| compound | symmetry | system | method | remark | result | expt. |
|---|---|---|---|---|---|---|
| paramontroseite VO2 | Pnma | (100) surface, 4.6 Å film | DFT (r2SCAN) | - | mean nearest-neighbor separation 1.783 Å; distance between the top and bottom atomic planes of the slab 4.093 Å; separation of the closest pair of atoms 1.777 Å | - |
| HfPdCu | I4mm, tetragonal | - | PET-OMat-S (machine-learned potential) | - | wavenumber of the lowest-lying optical phonon at the Brillouin zone centre (negative if imaginary) 134.4 cm⁻¹ | - |
| Y6C3Se2 | C2/m, monoclinic | neutral boron interstitial defect, 33-atom cell | DFT (PBEsol) | - | mean density of states in a window of roughly ±0.4 eV centred on E_F 0.445 states/eV per atom | - |
| Ni9ZnGa2 | P4/mmm | - | DFT (PBEsol) | - | mean density of states in a window of roughly ±0.4 eV centred on E_F 1.097 states/eV per atom; spin polarisation near the Fermi level -28.72 %; max. atomic spin moment m_s 0.378 μB | - |
| In6AlGa3P2As8 | C2, monoclinic | - | hybrid DFT (HSE06) | - | crystal density 5.144 g/cc; mean nearest-neighbor separation 2.522 Å; cell parameter a 5.879 Å; lattice parameter b 29.63 Å; lattice parameter c 5.879 Å; lattice parameter β (conventional cell) 90.13 ° | - |
| Pt3Ni4Ge4 | P3m1, trigonal | neutral missing nickel atom (next to 6 Ge, 3 Ni and 4 Pt), 33-atom cell, from the pure elements | hybrid DFT (HSE06) | doubtful: it includes the strain energy of another functional's geometry | defect formation energy 0.42 eV | - |
| CoMn2TiO6 | R3, rhombohedral | magnesium-for-manganese substitution (site 1 of 2), 1 in 8 | DFT (r2SCAN) | - | cell parameter a 5.016 Å; lattice parameter c 13.80 Å; average distance from the impurity site to the 6 nearest atoms 2.083 Å; ΔV/V (per-atom volumes) -0.738 % | - |
| Zr3Ti3GeSi2 | P31m, trigonal | neutral missing zirconium atom, 27-atom cell | DFT (PBEsol) | - | mean density of states in a window of roughly ±0.4 eV centred on E_F 0.842 states/eV per atom | - |
| beta-zinc diphosphide | P21/c, monoclinic | - | HISS | - | calculated maximum gap around the Fermi energy 1.789 eV; calculated E_LUMO − E_HOMO 1.789 eV | band gap = 1.6 eV (beta, monoclinic, exciton optical spectroscopy) |
| Cd2GeSe4 | I-42m, tetragonal | neutral missing selenium atom, 35-atom cell | DD-RSH-CAM | - | calculated maximum gap around the Fermi energy 2.686 eV; calculated E_LUMO − E_HOMO 2.686 eV | - |
| Mo12PtGe3 | Pmmm, orthorhombic | tin-for-germanium substitution (site 2 of 2), 1 in 6 | DFT (r2SCAN) | - | mean density of states in a window of roughly ±0.4 eV centred on E_F 0.513 states/eV per atom | - |
| Fe2Rh2Pt5(010) surface | Fmmm, orthorhombic | 11.4 Å film | DFT (PBEsol) | - | vacuum work function 5.29 eV | - |
| Ag2PO4 | Fddd, orthorhombic | - | SOGGA | doubtful: it includes the strain energy of another functional's geometry | E_form -1.20 eV per atom | - |
| CuTaVO6 | P1, triclinic | - | PBEsol+SOC | not the ground state | max. atomic spin moment m_s 0.568 μB; largest absolute orbital contribution to an atom's magnetic moment 0.039 μB | - |
| V6WGe | Pm-3 | neutral W-on-V antisite, 32-atom cell, from the pure elements | r2SCAN+SOC | doubtful: it includes the strain energy of another functional's geometry | defect formation energy 0.37 eV | - |
| Sc2Ru3Ni | R-3m, rhombohedral | hafnium-for-scandium substitution, 1 in 8 | r2SCAN+rVV10 | - | mean density of states in a window of roughly ±0.4 eV centred on E_F 0.799 states/eV per atom | - |
| SrPb3S4 | Cmmm | neutral Pb vacancy (site 1 of 2), 32-atom cell, from the pure elements | r2SCAN+rVV10 | - | defect formation energy 3.27 eV | - |
| VTeSe4 | C2/m, monoclinic | polonium-for-tellurium substitution, 1 in 6 | rVV10 | - | energy of substitution -0.04 eV | - |
| V2MoMn | P4/mmm | Re substituting for Mn, 1 in 8 | hybrid DFT (HSE06) | - | energy of substitution -2.41 eV | - |
| ordered In0.5Al0.5N | R3m, rhombohedral | carbon-for-nitrogen substitution (next to 1 Al and 3 In), 1 in 16 | DFT (r2SCAN) | - | calculated maximum gap around the Fermi energy 0.454 eV; calculated E_LUMO − E_HOMO 0.000 eV | In0.5Al0.5N (alloy, wurtzite, P63mc): optical gap = 2.56 eV (film, sputtered on sapphire, degenerate n-type 10^20-10^21 cm-3, Burstein-Moss shifted) |
| Y2NiF8(110) surface | C2/m, monoclinic | 11.0 Å film | DFT (r2SCAN) | - | calculated band gap 3.25 eV | - |
| RhPd | - | (0001) film, about 9 Å thick ({0001} on the underlying hexagonal axes), with Ni for the outermost Pd | DFT (r2SCAN) | - | mean density of states in a window of roughly ±0.2 eV centred on E_F 1.187 states/eV per atom; spin polarisation near the Fermi level -59.13 %; max. atomic spin moment m_s 1.078 μB | - |
| AlGa3Sb2As2 | Amm2, orthorhombic | - | sX-LDA | doubtful: it includes the strain energy of another functional's geometry | mixing energy relative to Al2SbAs and Ga2SbAs in the Cmmm structure 2.850 meV/atom | - |
| Ti2CO | - | (110) film, about 8 Å thick, with V for the outermost Ti | DFT (PBEsol) | - | vacuum work function 3.84 eV | - |